Compound  Space group  System  Method  Remark  Result  measured
alpha-bismuth ferrite  -  -  PBE  not the ground state; doubtful  mean atomic volume 12.8 A^3/atom  volume 12.48 Å³/atom (diffraction)
In$_3$Sb$_3$SeS$_8$  Cm, monoclinic  -  PBE  doubtful: it includes the strain energy of another functional's geometry  heat of formation -0.37 eV per atom  -
HfZr  P-6m2  under -3% of biaxial strain in the (0001) plane  LAK  -  D(E) averaged from about 0.4 eV below to about 0.4 eV above E$_F$ 0.830 states/eV per atom  -
ordered Hf$_{0.25}$Zr$_{0.75}$  Imm2, orthorhombic  -  PBE  -  mean atomic volume 23.2 A^3/atom  -
(001) monoclinic zirconia surface  -  film 7.8 angstroms in thickness  HSE06@PBE  -  ionisation energy 8.37 eV  -
Pd$_3$Lu  Pm$\bar{3}$m, cubic  neutral Pd vacancy, supercell of 32 atoms  PBEsol  doubtful  D(E) averaged from about 0.4 eV below to about 0.4 eV above E$_F$ 0.475 states/eV per atom  -
ThTi2O6  C2/m  (010) surface, 7.6 Å film  HSE06  -  electron affinity 2.66 eV  -
(001) scheelite zirconium germanate surface  -  film 7.9 angstroms in thickness  PBEsol  -  γ$_{surf}$ 1.09 J/m²  -